DFT results

| crystal | space group | functional | atomic volume [Å3/atom] | experiment |
|---|---|---|---|---|
| calcium palladium oxide Ca₆Pd₂O | P2₁/c, monoclinic | r²SCAN | 26.0 | - |
| intermetallic Ca₂Rh₂Zn | C2/c, monoclinic | r²SCAN | 20.3 | - |
| CeAcUS6 | P-31c | r2SCAN+rVV10 | 28.6 | - |
| La5Ge2Si | I4/mcm | r²SCAN | 28.8 | - |
| Ti₂O₉P₂ | P-1, triclinic | r²SCAN | 15.3 | volume = 14.88 Å³/atom (diffraction) |
| Cu3TiS4 | P-43m | r²SCAN | 20.2 | - |
| Tl2BaTcBr8 | P2/m | r2SCAN+rVV10 | 34.7 | - |
| CsK2Mo3F12 | R-3m | r2SCAN+U | 18.8 | - |
| thallium copper hafnium selenide TlCuHfSe₃ | Cmcm, orthorhombic | r²SCAN | 23.9 | - |
| Sn₃SeS₂ | C2/c, monoclinic | r2SCAN+rVV10 | 25.0 | - |
| SmNiGa2 | Cmmm | r²SCAN | 18.4 | - |
| intermetallic Ca₂Rh₃Ir | P6₃/mmc, hexagonal | r²SCAN | 17.5 | - |
| zirconium ruthenium palladium antimonide Zr₂RuPdSb₂ | I-42d, tetragonal | r²SCAN | 21.1 | - |
| calcium platinum zinc phosphide Ca₃Pt₂Zn₂P₄ | P-3m1, trigonal | r²SCAN | 19.6 | - |
| InFrP₂S₇ | C2, monoclinic | r2SCAN+rVV10 | 26.5 | - |
| SnCsBrCl₂ | I4/mcm, tetragonal | r2SCAN+rVV10 | 34.5 | - |